DFT results

compound & symmetry & system & functional & remark & result & lab value \\
\hline
NiAg2Al & F-43m & on the lattice of NiCu2Al & DFT-PBE & - & electronic density of states near the Fermi level (within about 0.2 eV) 0.324 states/eV per atom; Fermi velocity averaged over the Fermi surface 10.13 10⁵ m/s; largest local spin magnetic moment μ$_{spin}$ 0.000 Bohr magnetons & - \\
tetragonal In$_{2}$AlN$_{2}$As & I-4m2, No. 119 & - & DFT (LDA) & - & electronic density of states near the Fermi level (within about 0.2 eV) 0.121 states/eV per atom & - \\
CsCl-type CaTl & Pm-3m, No. 221 & - & DFT-r2SCAN & - & electronic density of states near the Fermi level (within about 0.2 eV) 0.436 states/eV per atom; Fermi velocity averaged over the Fermi surface 10.26 10⁵ m/s & - \\
tetragonal intermetallic Sc$_{2}$Co & I4/mcm, No. 140 & - & DFT-r2SCAN & - & electronic density of states near the Fermi level (within about 0.2 eV) 1.092 states/eV per atom; Drude plasma energy ħω_p averaged over directions 3.276 eV; basal-plane Drude plasma energy ħω_p 3.668 eV; ħω_p,c 2.300 eV; orientationally averaged ρλ figure of merit 12.91 10⁻¹⁶ Ω m²; resistivity–mean free path product in the basal plane 10.46 10⁻¹⁶ Ω m² & - \\
cubic LiAg$_{2}$Ge (lithium silver germanide) & Fm-3m, No. 225 & - & DFT-PBEsol & - & electronic density of states near the Fermi level (within about 0.2 eV) 0.243 states/eV per atom; Fermi velocity averaged over the Fermi surface 10.38 10⁵ m/s; modulus of rigidity (Hill average) 27.15 GPa; Hill Young's modulus E$_{H}$ 73.25 GPa; elastic stiffness constant C$_{11}$ 92.19 GPa; elastic stiffness constant C$_{12}$ 74.99 GPa & - \\
rhombohedral TeSe$_{3}$ & R-3c, No. 167 & - & DFT-PBEsol & - & electronic density of states near the Fermi level (within about 0.2 eV) 0.523 states/eV per atom & - \\
ScPt2Ga & Fm-3m & - & DFT-r2SCAN & - & electronic density of states near the Fermi level (within about 0.2 eV) 0.415 states/eV per atom; Fermi velocity averaged over the Fermi surface 7.568 10⁵ m/s & - \\
tetragonal NbMoGe$_{4}$ (niobium molybdenum germanide) & P4/mmm, No. 123 & - & RPBE & - & electronic density of states near the Fermi level (within about 0.2 eV) 0.314 states/eV per atom & - \\
hexagonal WSiC$_{2}$ & P6$_{3}$mc, No. 186 & - & MS2 & - & electronic density of states near the Fermi level (within about 0.2 eV) 0.338 states/eV per atom & - \\
tetragonal Hf$_{2}$TaWN$_{2}$ (hafnium tantalum tungsten nitride) & P4mm, No. 99 & - & DFT-PBE & - & electronic density of states near the Fermi level (within about 0.2 eV) 0.832 states/eV per atom & - \\
rhombohedral Ca$_{2}$N (calcium subnitride) & R-3m, No. 166 & under biaxial strain of +1.5% in the (0001) plane, other dimensions fixed & revPBE & - & electronic density of states near the Fermi level (within about 0.2 eV) 0.292 states/eV per atom; Fermi velocity averaged over the Fermi surface 4.838 10⁵ m/s; Drude plasma energy ħω_p averaged over directions 2.714 eV; basal-plane Drude plasma energy ħω_p 3.267 eV; ħω_p,c 0.859 eV; orientationally averaged ρλ figure of merit 32.87 10⁻¹⁶ Ω m² & unstrained Ca2N (R-3m): plasma energy 2.78 eV (Drude-Lorentz fit to reflectivity) \\
tetragonal intermetallic GaCu$_{2}$ & I4/mmm, No. 139 & keeping the ScCu$_{2}$ lattice & DFT-PBE & - & electronic density of states near the Fermi level (within about 0.2 eV) 0.326 states/eV per atom; Fermi velocity averaged over the Fermi surface 10.01 10⁵ m/s & - \\
hexagonal nickel monotelluride & - & - & DFT-r2SCAN & doubtful & electronic density of states near the Fermi level (within about 0.2 eV) 0.600 states/eV per atom; Fermi velocity averaged over the Fermi surface 4.802 10⁵ m/s; Drude plasma energy ħω_p averaged over directions 5.808 eV; ħω_p,c 6.646 eV & - \\
trigonal PdAuGaSb (palladium gold gallium antimonide) & P3m1, No. 156 & keeping the PdAuSnSb lattice & DFT-r2SCAN & - & electronic density of states near the Fermi level (within about 0.2 eV) 0.440 states/eV per atom; Fermi velocity averaged over the Fermi surface 7.152 10⁵ m/s & - \\
NiAs-type scandium monotelluride & - & - & AM05 & - & electronic density of states near the Fermi level (within about 0.2 eV) 0.790 states/eV per atom; Fermi velocity averaged over the Fermi surface 3.122 10⁵ m/s & - \\
Ag (metallic silver) & - & - & DFT-PBE & doubtful & electronic density of states near the Fermi level (within about 0.2 eV) 0.263 states/eV per atom & - \\
B19 WIr & - & - & PBEsol+SOC & - & electronic density of states near the Fermi level (within about 0.2 eV) 0.623 states/eV per atom; Fermi velocity averaged over the Fermi surface 5.338 10⁵ m/s & - \\
D022 vanadium trialuminide & I4/mmm, No. 139 & (001) plane strained biaxially by +1% & LAK & doubtful & electronic density of states near the Fermi level (within about 0.2 eV) 0.154 states/eV per atom & - \\
tetragonal intermetallic PdCd & P4/mmm, No. 123 & - & DFT-PBEsol & - & electronic density of states near the Fermi level (within about 0.2 eV) 0.245 states/eV per atom; Fermi velocity averaged over the Fermi surface 10.59 10⁵ m/s; modulus of rigidity (Hill average) 45.93 GPa; Hill Young's modulus E$_{H}$ 124.1 GPa; elastic stiffness constant C$_{11}$ 189.3 GPa; elastic stiffness constant C$_{12}$ 94.07 GPa & - \\
AlB2-type MgB2 & P6/mmm & - & DFT (LDA) & - & electronic density of states near the Fermi level (within about 0.2 eV) 0.230 states/eV per atom; Fermi velocity averaged over the Fermi surface 8.444 10⁵ m/s & - \\
hcp Hf & P63/mmc & - & DFT (LDA) & - & electronic density of states near the Fermi level (within about 0.2 eV) 0.834 states/eV per atom; Fermi velocity averaged over the Fermi surface 3.813 10⁵ m/s & - \\
cubic Rb (elemental rubidium) & Im-3m, No. 229 & (111) plane strained biaxially by +1.6% & DFT-PBE & - & electronic density of states near the Fermi level (within about 0.2 eV) 0.892 states/eV per atom; Fermi velocity averaged over the Fermi surface 7.344 10⁵ m/s; Drude plasma energy ħω_p averaged over directions 3.774 eV; basal-plane Drude plasma energy ħω_p 3.774 eV; ħω_p,c 3.774 eV; orientationally averaged ρλ figure of merit 25.21 10⁻¹⁶ Ω m² & unstrained Rb (Im-3m): plasma energy 3.65 eV (from optical plasma edge, core polarisation neglected) \\
L12 ScPt3 & Pm-3m & - & DFT-r2SCAN & - & electronic density of states near the Fermi level (within about 0.2 eV) 0.661 states/eV per atom & - \\
hexagonal intermetallic AlCu & P6$_{3}$/mmc, No. 194 & keeping the SnCu lattice & PW91 & - & electronic density of states near the Fermi level (within about 0.2 eV) 0.517 states/eV per atom; Fermi velocity averaged over the Fermi surface 9.025 10⁵ m/s & - \\